Computed values

formula  symmetry  case  functional  remark  result  measured
Mn$_5$Co$_6$Zn  Cmmm  -  BEEF-vdW  -  near-Fermi-level density of states (DOS, window half-width ≈ 0.4 eV) 0.830 states/eV per atom; spin polarization around the Fermi energy 61.29 %; maximum atom-resolved spin moment 2.792 Bohr magnetons  -
PtCoAl  C2/m  -  r²SCAN  doubtful  bulk modulus 179 GPa  -
Li$_2$GeCl$_4$  I4/mmm  -  BEEF-vdW  -  calculated direct band gap 2.004 eV  -
SnPbGe$_4$Si$_{10}$  Amm2  -  evGW@r2SCAN  -  calculated direct band gap 0.925 eV  -
Mg2AlVO6  R3  -  TM  doubtful  electron band mass 2.10 mₑ  -
MgCdSe$_2$  I$\bar{4}$2d  -  r²SCAN  -  bulk modulus 51 GPa  -
Zr$_2$MnCu  Immm  (001)-plane biaxial strain: -1.5%  r²SCAN  -  near-Fermi-level density of states (DOS, window half-width ≈ 0.4 eV) 0.766 states/eV per atom; total energy per atom referenced to zero strain 5.188 meV per atom; direction-averaged in-plane stress σ$_{ip}$ (positive for tension) -3.017 GPa  -
Zn$_2$Hg$_2$S$_3$Te  R3m  -  PET-MAD-S 1.6 (machine-learned potential)  -  G$_H$ 18.41 GPa; modulus of elasticity (Hill average) 49.77 GPa; elastic constant C$_{11}$ 82.38 GPa; elastic constant C$_{12}$ 41.69 GPa; elastic constant C$_{13}$ 39.63 GPa; elastic constant C$_{33}$ 98.36 GPa  -
Sn$_3$S$_2$SeTe$_3$  R3  -  LDA  -  calculated VBM–CBM gap 0.00 eV  -
MgPbSe$_2$  P4/mmm  -  WC  -  formation enthalpy -0.86 eV/atom  -
GdAu$_2$Pb  Fm$\bar{3}$m  -  TASK  -  near-Fermi-level density of states (DOS, window half-width ≈ 0.2 eV) 0.342 states/eV per atom; mean magnitude of the group velocity on the Fermi surface 10.34 10⁵ m/s; spin polarization around the Fermi energy -3.43 %; maximum atom-resolved spin moment 6.815 Bohr magnetons  -
AgInS  Ima2  -  vdW-DF-cx  -  formation enthalpy -0.14 eV/atom  -
VS (vanadium monosulfide)  Pnma  -  GGA-PBEsol  -  cell volume per atom 13.0 A^3/atom  volume = 14.11 Å³/atom (diffraction)
Rb$_4$RuO$_4$  C2/m  fixed Cs$_4$RuO$_4$ cell  GGA-PBEsol  -  maximum atom-resolved spin moment 1.260 Bohr magnetons  -
AuAlS$_2$  P4$_2$/m  -  HSE  -  elastic constant C$_{33}$ 61.42 GPa; elastic constant C$_{44}$ 5.34 GPa; ν$_H$ 0.197; longitudinal sound velocity v$_l$ (polycrystalline) 1.984 km/s; transverse elastic wave velocity in the polycrystal 1.219 km/s; Θ$_D$ (elastic) 129.7 K  -
CdZn$_3$Te$_4$  P$\bar{4}$m2  -  Stillinger-Weber (force field)  -  bulk modulus 49 GPa  -
Zr2MoGe2  P4/mbm  -  MACE-MPA-0 (machine-learned potential)  -  formation enthalpy -0.67 eV/atom  -
HfMoSnS6  Cm  -  PET-OMAD-S (machine-learned potential)  doubtful: it includes the strain energy of another functional's geometry  formation enthalpy -0.82 eV/atom  -
TiV$_3$SSe$_7$  Pm  -  HSE06+D3(BJ)  -  calculated VBM–CBM gap 0.00 eV  -
Ni$_3$Te$_4$  R$\bar{3}$m  -  MACE-MPA-0 (machine-learned potential)  -  cell volume per atom 21.1 A^3/atom  -
NbIrSi  P-62m  on the lattice of MoIrSi  r²SCAN  -  near-Fermi-level density of states (DOS, window half-width ≈ 0.2 eV) 0.862 states/eV per atom  -
MgHg$_3$STe$_3$  Pmm2  -  SOGGA  -  reflectance at 589 nm 36.80 %; n(589 nm) 3.437; extinction coefficient k at 589 nm 1.437; n(193 nm) 1.477; extinction coefficient k at 193 nm 2.105  -
BaMgCo$_5$P$_2$  P4/mmm  -  GGA-PBEsol  doubtful  c 8.967 Å  -
C$_9$H$_6$CrO$_3$ (benzene chromium tricarbonyl)  P2$_1$/m  -  DD-RSH-CAM  -  calculated VBM–CBM gap 6.14 eV  -
Sc$_4$AgNi$_2$Cd  R$\bar{3}$m  fixed Sc$_4$AgNi$_2$Zn cell  GGA-PBEsol  -  near-Fermi-level density of states (DOS, window half-width ≈ 0.2 eV) 0.728 states/eV per atom; G$_H$ 34.15 GPa; modulus of elasticity (Hill average) 93.66 GPa; elastic constant C$_{11}$ 170.5 GPa; elastic constant C$_{12}$ 100.1 GPa; elastic constant C$_{13}$ 94.24 GPa  -
SnSiN$_2$  Ima2  pressurized to 10 GPa  r²SCAN  -  first-shell N bond distance (max.) 1.759 Å; volume strain ε$_V$ -6.066 %  -
CoNiSi$_2$  Pmc2$_1$  (001)-plane biaxial strain: +0.5%  GFN1-xTB (tight binding)  -  total energy per atom referenced to zero strain 0.368 meV per atom; direction-averaged in-plane stress σ$_{ip}$ (positive for tension) 0.760 GPa  -
EuMgBi$_2$  I4/mmm  -  GGA-PBEsol  -  lowest q = 0 optical phonon frequency ν$_{opt}$ (minus sign if imaginary) 43.13 1/cm  -
Zn$_2$Hg$_2$SSe$_3$  P3m1  -  LDA  -  cell volume per atom 23.8 A^3/atom  -
LaPb  Pm-3m  on the lattice of LaIn  r2SCAN+rVV10  -  near-Fermi-level density of states (DOS, window half-width ≈ 0.2 eV) 1.309 states/eV per atom; mean magnitude of the group velocity on the Fermi surface 4.186 10⁵ m/s  -
Ba$_6$MgLi  I4/mmm  -  GGA-PBEsol  -  elastic constant C$_{33}$ 15.58 GPa; elastic constant C$_{44}$ 10.13 GPa; ν$_H$ 0.201; longitudinal sound velocity v$_l$ (polycrystalline) 2.377 km/s; transverse elastic wave velocity in the polycrystal 1.453 km/s; Θ$_D$ (elastic) 130.1 K  -
PdSn$_3$Bi$_3$  I4mm  -  LDA  doubtful: it includes the strain energy of another functional's geometry  formation enthalpy -0.04 eV/atom  -